rVV10 gives PdGeSe4 (P2/m, monoclinic) a volume of 23 Å³/atom.
HISS predicts that BaGa (R-3m, rhombohedral) (-3% uniaxial strain along [11-20]) has a volume of 39 Å³/atom.
SOGGA gives SrTiO3 (R-3, rhombohedral) a volume of 13 Å³/atom. As measured, SrTiO3 (Pm-3m) has a volume of 11.85 Å³/atom (diffraction).
LAK gives Ti2Al (P63/mmc) a volume of 17 Å³/atom.
DFT (r2SCAN) predicts that CaMgTe2 (P-4m2, tetragonal) has a volume of 39 Å³/atom.
DFT (r2SCAN) gives Bi2OTe2 (Cmc21, orthorhombic) a volume of 30 Å³/atom.
MACE-MPA-0 (machine-learned potential) predicts that ScAlN2 (R3m) has a volume of 13 Å³/atom.
DFT-PBEsol gives ordered Si0.5Sn0.5 (Pmma, orthorhombic) a volume of 27 Å³/atom.
DFT-PBEsol gives La2AsSe (P4/mmm, tetragonal) a volume of 28 Å³/atom.
HISS predicts that RbCdIrBr4Cl2 (C2) has a volume of 33 Å³/atom.
AM05 gives HfZrTaN3 (C2/c) a volume of 11 Å³/atom.
DFT (r2SCAN) gives ordered Cs0.5Rb0.5GaO2 (I-4, tetragonal) a volume of 17 Å³/atom.